Simulation summary

Sn<sub>2</sub>Pb<sub>3</sub>SeTe<sub>4</sub> (space group Imm2) was studied in HSE06 hybrid DFT, where its calculated E<sub>gap</sub> equals 0.57 eV. The (010) surface of Ge2Sb2SeTe4 (space group Cm) (11.8 Å film) was studied in HSE06 hybrid DFT, where its calculated E<sub>gap</sub> equals 1.12 eV. In experiments on Ge2Sb2SeTe4 (alloy, R-3m), the band gap is 0.59 eV (film, FTIR reflectance and ellipsometry). Pd2Au4In3 (space group C2/c) was studied in DFT (PBEsol), where its calculated E<sub>gap</sub> equals 0.00 eV. Zr2Ag3PdSn2 (space group Pn-3m) was studied in DFT (PBEsol), where its calculated E<sub>gap</sub> equals 0.00 eV. InAu<sub>2</sub>Ca(10-10) (space group P6<sub>3</sub>/mmc) (4.1 Å slab) was studied in HSE06 hybrid DFT, where its calculated E<sub>gap</sub> equals 0.00 eV. The (11-20) surface of LiAuC2 (space group P-6m2) (5.6 Å film) was studied in HISS+SOC, where its calculated E<sub>gap</sub> equals 2.66 eV. A (0001) film of Cu<sub>2</sub>IrMg<sub>4</sub> (around 14 Å in thickness, indices relative to the ordered structure's axes, outermost Mg exchanged for In) was studied in HSE06 hybrid DFT, where its calculated E<sub>gap</sub> equals 0.00 eV. CoVGe(100) (space group Pnma) (14.9 Å slab) was studied in HSE06 hybrid DFT, where its calculated E<sub>gap</sub> equals 0.00 eV. Within WC, a (0001) film of Cu<sub>4</sub>Co (slab thickness ca. 10 Å, Miller indices {111} in the underlying cubic lattice, Ag substitution at the outermost Cu positions) is found to have a calculated E<sub>gap</sub> of 0.00 eV. CrNb<sub>3</sub>(110) (space group Fm-3m) (11.2 Å slab) was studied in DFT-LDA, where its calculated E<sub>gap</sub> equals 0.00 eV. GaNiFeMn(110) (space group F-43m) (8.0 Å slab) was studied in HSE06 hybrid DFT, where its calculated E<sub>gap</sub> equals 0.00 eV. Ga<sub>6</sub>Mn<sub>5</sub>(001) (space group Immm) (5.9 Å slab) was studied in PBEsol+DMFT, where its calculated E<sub>gap</sub> equals 0.00 eV. ordered MgS<sub>0.5</sub>Se<sub>0.5</sub> (space group I-42d) was studied in GAM, where its calculated E<sub>gap</sub> equals 3.01 eV. The (100) surface of ZrGaSe (space group P4/nmm) (9.1 Å film) was studied in v2-sregTM, where its calculated E<sub>gap</sub> equals 0.00 eV. Within HSE06 hybrid DFT, the (100) surface of BaIrPdIn2 (space group P4/nmm) (4.7 Å film) is found to have a calculated E<sub>gap</sub> of 0.00 eV. LiN<sub>3</sub> (space group C2/m) was studied in B3LYP, where its calculated E<sub>gap</sub> equals 5.33 eV.